Computed values

r2SCAN run on cubic trilithium antimonide (Fm3̄m), ε_biax = +0.8% in the (001) plane finished: atomic volume = 18 A^3/atom; vs observed: unstrained Li3Sb (Fm-3m): volume 17.64 Å³/atom (diffraction)
PBEsol+D3(BJ) run on antifluorite dilithium telluride (Fm3̄m) finished: atomic volume = 21 A^3/atom; vs observed: volume 22.93 Å³/atom (diffraction)